Formula & Symmetry & Case & Functional & Remark & Result & experiment \\
\hline
Ga$_2$AlPAs$_2$ & No. 119 & - & DFT-PBE & - & volume 22.7 Å³/atom & - \\
Nb$_3$CN$_2$ & No. 12 & -1.5% biaxial strain in the (001) plane & PET-OMAD-S (machine-learned potential) & - & volume 10.5 Å³/atom & - \\
Ti$_2$GaAl & No. 65 & -0.75% uniaxial strain along [010] & DFT-PBE & without LO-TO splitting & highest zone-center phonon frequency 335 cm-1 & - \\
ZrSnS2Se2 & - & sheet & DFT-PBEsol & - & lattice constant a 3.650 Å; lattice constant b 6.566 Å; mean distance to the nearest neighbour 2.583 Å; height between the outermost atoms 3.201 Å & - \\
Cd$_2$HgS$_2$Se & No. 156 & - & DFT-PBEsol & doubtful: the gap is so narrow that the bands may be crossed or inverted & calculated smallest direct gap 0.106 eV & - \\
Ag$_2$PbGeO$_4$ & No. 164 & at 4 GPa & PBE+D3(BJ) & - & density of states within about 0.2 eV of the Fermi level 0.353 states/eV per atom & - \\
CuAl$_4$ & No. 139 & - & DFT-PBE & - & density 3.716 g/cm³; mean distance to the nearest neighbour 2.710 Å; lattice constant a 2.843 Å; lattice constant c 18.96 Å; mean distance from the Al site to its first shell of neighbours 2.794 Å & - \\
HfTiN$_2$ & No. 59 & +1.5% biaxial strain in the (001) plane & PET-OMAD-S (machine-learned potential) & - & energy relative to the unstrained cell 7.635 meV/atom; mean in-plane stress, positive in tension 7.501 GPa & - \\
In$_2$ScAlN$_4$ & No. 8 & +2% uniaxial strain along [100], other dimensions held & DFT-r2SCAN & - & hole mass (harmonic mean over directions) 1.456 m_e; energy relative to the unstrained cell 3.918 meV/atom; uniaxial stress, positive in tension 4.771 GPa & - \\
Fe$_4$Ni & No. 69 & -2% biaxial strain in the (001) plane & DFT-PBEsol & - & longest distance from Ni to its first shell of neighbours 2.414 Å; strain normal to the (001) plane 1.580 % & - \\
Ni$_4$In$_3$Al$_3$ & No. 10 & +2.4% uniaxial strain along [100] & DFT-PBE & doubtful & energy relative to the unstrained cell 4.476 meV/atom & - \\
Ta2WN3 & P-62m & - & DFT-r2SCAN & - & formation energy -1.00 eV/atom & - \\
GaAl$_2$Sb$_2$As & No. 156 & - & PBEsol+D3(BJ) & doubtful: it includes the strain energy of another functional's geometry & formation energy -0.09 eV/atom & - \\
Cd5S3Se2 & I-4m2 & - & AM05 & - & calculated band gap 0.81 eV & - \\
FeCr$_2$S$_4$ & No. 227 & +2.4% uniaxial strain along [110] & DFT-PBEsol & - & density of states within about 0.4 eV of the Fermi level 0.519 states/eV per atom; spin polarisation near the Fermi level 79.09 %; largest spin moment on one atom 2.700 μB; energy relative to the unstrained cell 2.986 meV/atom; uniaxial stress, positive in tension 2.414 GPa & FeCr2S4 (Fd-3m): ordered moment = 4.2 μB (for Fe, at 4.2 K, by neutron diffraction, on a powder) \\
HfZrGe$_2$O$_8$ & No. 82 & -4.5% uniaxial strain along [001], other dimensions held & DFT-PBEsol & - & energy relative to the unstrained cell 25.23 meV/atom; uniaxial stress, positive in tension -18.10 GPa & - \\
MnSe$_2$O$_6$ & No. 14 & - & DFT-r2SCAN & - & largest spin moment on one atom 2.856 μB & - \\
anatase HfO$_2$ & - & - & HSE03 & - & calculated band gap 5.87 eV & HfO2 (phase not stated): band gap = 5.8 eV \\
Hf$_2$Ti$_5$N$_7$ & No. 71 & -3.6% biaxial strain in the (001) plane & DFT-PBE & - & density of states within about 0.4 eV of the Fermi level 0.362 states/eV per atom & - \\
In$_3$GaN$_4$ & No. 8 & -2.4% biaxial strain in the (001) plane & DFT-PBE & - & longest distance from In to its first shell of neighbours 2.214 Å; strain normal to the (001) plane 2.090 % & - \\
Ta$_2$WC$_3$ & No. 12 & - & DFT-r2SCAN & - & volume 10.9 Å³/atom & - \\
BaCu$_2$O$_2$ & No. 141 & -4.5% biaxial strain in the (100) plane, other dimensions held & DFT-r2SCAN & - & hole mass (harmonic mean over directions) 0.701 m_e; energy relative to the unstrained cell 51.38 meV/atom; mean in-plane stress, positive in tension -12.24 GPa & - \\
PbF2 & Fm-3m & - & DFT-PBEsol & - & calculated smallest direct gap 4.459 eV & band gap = 5.0 eV (CaF2 type, approximate) \\
TiNbCo$_4$ & No. 216 & - & DFT-r2SCAN & doubtful & volume 12.7 Å³/atom & - \\